Computed values

Cd₂Mg₃S₃Se₂ [R3m]
functional: DFT-LDA
C13: 43.66 GPa
C33: 88.27 GPa
C44: 12.73 GPa
ν_H: 0.380
longitudinal sound speed in the polycrystalline material: 4.600 km/s
isotropic aggregate V_S: 2.023 km/s

Pd₂Ga₂Al [P3̄m1]
functional: HSE
N(E) within ~0.2 eV of E_F: 0.211 states/eV per atom

YCuOSe [P4/nmm], at 5 GPa
functional: DD-PBE0
calculated minimum direct energy gap: 2.560 eV
observed: YCuOSe (P4/nmm) at ambient pressure: optical gap 2.58 eV (polycrystal, bulk sample)

V2CGe [P63/mmc]
functional: r²SCAN
formation energy from the elements: -0.57 eV/atom

HfTa₂W₃C₆ [P4mm]
functional: PET-MAD-S 1.6 (machine-learned potential)
C44: 114.3 GPa
ν_H: 0.272
longitudinal sound speed in the polycrystalline material: 5.853 km/s
isotropic aggregate V_S: 3.274 km/s
Debye temperature (elastic): 489.9 K

Ti₄TaV₃Mn₂ [Amm2]
functional: GGA-PBEsol
V/N: 14.1 Å³/atom

CaLaAg₂As₂ [P3̄m1], at the lattice parameters of CaLaPd₂As₂
functional: GGA-PBEsol
ρ(300 K): 70.3 uOhm cm

ZrNbN₂ [P6̄]
functional: optB86b-vdW
V/N: 12.3 Å³/atom

Hf₂IrCo₃ [R3̄m]
functional: DFT-LDA
remark: doubtful: it includes the strain energy of another functional's geometry
formation energy from the elements: -0.50 eV/atom

MoSiGe [P3₂12], -0.75% isotropic strain within the (0001) plane
functional: HISS
V/N: 13.6 Å³/atom

CsNa₂SbSeS₃ [Cm]
functional: GGA-PBEsol
K_0: 19 GPa

2H-WSe₂ [P6₃/mmc], at 1.5 GPa
functional: PET-OMat-S+D3(BJ) (machine-learned potential)
V/N: 19.5 Å³/atom
observed: WSe2 (P63/mmc) at ambient pressure: volume 20.26 Å³/atom (diffraction)